Calculated properties

We ran revPBE on TlHgCl3 (Pnma) (remark: it relaxed far from the starting structure) and found that its length of lattice vector a is 11.251 Å, its lattice parameter b is 4.831 Å and its c-axis length is 16.041 Å. As measured, it has a = 9.16, b = 4.355, c = 14.04 Å (powder X-ray diffraction, on the paper's own axes).
When ScNi2 (Fd-3m) is calculated with BLYP, the magnetic moment per atom is 0.00 μ_B/atom.